Calculated properties

r²SCAN run on Mn3RhN antiperovskite finished: fraction of incident solar radiation absorbed by a flat surface = 43 %, T_vis (daylight, 10 nm thick film) = 24 %, negative of the ratio of the real to the imaginary part of the permittivity at 633 nm = 0.00, optical reflectance for 633 nm light = 52 %, mean imaginary relative permittivity ε″ due to interband transitions in the 800–2500 nm range = 35.1, volume-normalized absorption cross-section of a small spherical particle in water, averaged over λ = 700–1350 nm = 5.3 μm² per μm³
BSE on r2SCAN run on K4Pd(PO4)2 (P-1) finished: linear dichroism at the O 1s absorption edge = 3.32 Mb, BSE core-exciton binding energy of the first O K-edge peak = 2.8 eV
phonons alone in r2SCAN, at 300 K run on Ti4CuGa3Ge2 (P2/m), spin-orbit: if heavy finished: r2SCAN electron-phonon resistivity at 300 K, SOC-corrected where applicable = 38.54 uOhm cm, electron MFP at 300 K (r²SCAN, incl. SOC correction if any) = 4.7 nm
r2SCAN+rVV10 run on V2O5 (C2/m) finished: average volume per atom = 12.3 A^3/atom; vs experimental value: volume 12.42 Å³/atom (diffraction)
linear response in r2SCAN run on Ti3CdC2 MAX phase finished: electron-phonon coupling constant = 0.20
r²SCAN run on Cu2BeGeSe4 (I-4), temperature: 300 finished: c-axis lattice thermal conductivity at 300 K from the Boltzmann transport equation with r2SCAN = 7.70 W/(m·K)
G0W0 from r2SCAN run on La3Ti4O12 (Amm2) finished: band narrowing at E_F from r2SCAN to G0W0 = -1 %, r2SCAN+G0W0 occupied QP bandwidth = 0.29 eV, G0W0 quasiparticle weight at the Fermi level (r2SCAN starting point) = 0.532
HSE run on SrGa4O7 (C2/c) finished: computed minimum direct band gap = 4.36 eV